monoclinic SrNiCuAu (space group Pm), -0.5% (100) biaxial strain by PET-OMat-S (machine-learned potential) => atomic volume 21.2 Å³/atom
hexagonal MnPdP (space group P6̄2m) by DFT-r2SCAN (remark: not the ground state) => atomic volume 14.6 Å³/atom
hexagonal WC (space group P-6m2) by PET-MAD-S 1.6 (machine-learned potential) => atomic volume 10.5 Å³/atom [experiment: volume 10.38 Å³/atom (diffraction)]
FeAg2 (space group Pnma) by DFT-PBEsol => atomic volume 15.1 Å³/atom
tetragonal CaGa₂Sb (space group P4/mmm) by DFT-PBEsol => atomic volume 22.2 Å³/atom
orthorhombic Cr₂CN (space group Ama2) by PET-OMat-S (machine-learned potential) => atomic volume 8.3 Å³/atom
Mg2HgZnTe4 (space group P3m1) by DFT-PBEsol => atomic volume 32.4 Å³/atom
ScTaZr6 (space group P-6m2) by PET-OMat-S (machine-learned potential) => atomic volume 22.6 Å³/atom
epsilon-FeSi (space group P213), +1.5% uniaxial strain along [110] by DFT-PBEsol => atomic volume 10.9 Å³/atom
orthorhombic Ti₃TaNb₂GeSi₂ (space group Amm2) by PET-MAD-S 1.6 (machine-learned potential) => atomic volume 16.0 Å³/atom
monoclinic AgAlPbS₄ (space group C2) by DFT-r2SCAN => atomic volume 24.6 Å³/atom
triclinic Ag₂CdSnS₂Se₂ (space group P1) by PET-MAD-S 1.6 (machine-learned potential) => atomic volume 26.5 Å³/atom
Ni3P-type Ta₃Ge by DFT-PBEsol => atomic volume 17.0 Å³/atom
hexagonal Cu₃Al (space group P6₃/mmc) by DFT-r2SCAN => atomic volume 12.1 Å³/atom
rhombohedral Pd₆Ga (space group R3̄) by DFT-PBEsol => atomic volume 14.6 Å³/atom
C16H28N2S2Zn (space group C2) by rVV10 => atomic volume 9.2 Å³/atom
CrMn2Co (space group Fm-3m) by PET-OMat-S (machine-learned potential) => atomic volume 12.0 Å³/atom
orthorhombic chromium sulfur bromide (space group Pmmn) by DFT (LDA) => atomic volume 20.6 Å³/atom
trigonal ordered Mg₀.₅Cd₀.₅Se (space group P3m1) by DFT-r2SCAN => atomic volume 27.5 Å³/atom
triple perovskite barium nickel niobate, under uniaxial strain of -0.75% in the [112̄0] direction by DFT-r2SCAN => atomic volume 13.5 Å³/atom
orthorhombic nickel disulphide (space group Pnnm) by DFT-PBEsol => atomic volume 14.4 Å³/atom [experiment: NiS2 (Pa-3): volume 15.32 Å³/atom (295 K, diffraction)]
monoclinic C₂I₄O₂Pt₂ (space group C2/c), -0.8% (010) biaxial strain by r²SCAN+D3(BJ) => atomic volume 28.7 Å³/atom
monoclinic Sr₂Ge₃Se₈ (space group C2/m) by DFT-HSE06 => atomic volume 26.9 Å³/atom
CaNiSi2 (space group P63/mmc), -1% uniaxial strain along [0001] by PET-OMAD-S (machine-learned potential) => atomic volume 16.8 Å³/atom